Simulation summary

Task: estimate the r2SCAN+rVV10 result for monoclinic Fe7Ga3 [No. 12] (remark: doubtful: it includes the strain energy of another functional's geometry).
Answer: formation energy -0.12 eV per atom

Task: estimate the HSE06 hybrid DFT result for tetragonal Al3CuNi2 [No. 123] (remark: doubtful: it includes the strain energy of another functional's geometry).
Answer: formation energy -0.58 eV per atom

Q: What does PET-OMat-S+D3(BJ) (machine-learned potential) give for ZnIn2Se4 [P3m1]?
A: The formation energy is -0.50 eV per atom.

Task: estimate the MS0 result for orthorhombic N4Ti2Zr [No. 63] (remark: doubtful: it includes the strain energy of another functional's geometry).
Answer: formation energy -1.63 eV per atom

Task: estimate the r2SCAN meta-GGA result for half-Heusler ErNiSb [F-43m] (remark: doubtful: it includes the strain energy of another functional's geometry).
Answer: formation energy -1.10 eV per atom

Q: What does r2SCAN+D3(BJ) give for Hf2ZrSeTe5 [P3m1]?
A: The formation energy is -1.10 eV per atom.

In the lab, Mn3N2 (I4/mmm) shows a formation enthalpy of -0.403 eV per atom (give or take 0.016, for the composition Mn₃N₁.₉₅, by oxide melt solution calorimetry).
Task: estimate the PET-OMat-S (machine-learned potential) result for rhombohedral trimanganese dinitride [No. 167].
Answer: formation energy -0.33 eV per atom

Q: What does DFT (PBEsol) give for monoclinic Bi2IrO6 [No. 7]?
A: The formation energy is -1.03 eV per atom.

Q: What does DFT (PBEsol) give for monoclinic CaLa3Pt2Si2 [No. 6]?
A: The formation energy is -0.87 eV per atom.

Task: estimate the DFT (PBEsol) result for orthorhombic Ni5Ta [No. 65].
Answer: formation energy -0.25 eV per atom

Task: estimate the rSCAN result for rhombohedral Mg2Pb3S3Se2 [No. 166] (remark: doubtful: it includes the strain energy of another functional's geometry).
Answer: formation energy -0.98 eV per atom

Q: What does DFT (PBEsol) give for rhombohedral BiLaSbY [No. 160]?
A: The formation energy is -1.12 eV per atom.

Q: What does PET-OMat-S (machine-learned potential) give for tetragonal GaRu3Ti2 [No. 123]?
A: The formation energy is -0.64 eV per atom.

Q: What does r2SCAN meta-GGA give for monoclinic BCP2Ru4Y2 [No. 12]?
A: The formation energy is -0.82 eV per atom.

Task: estimate the WC result for HgCd3S4 [Amm2].
Answer: formation energy -0.63 eV per atom

Task: estimate the vdW-DF-cx result for orthorhombic Bi2CoLa4 [No. 65].
Answer: formation energy -0.61 eV per atom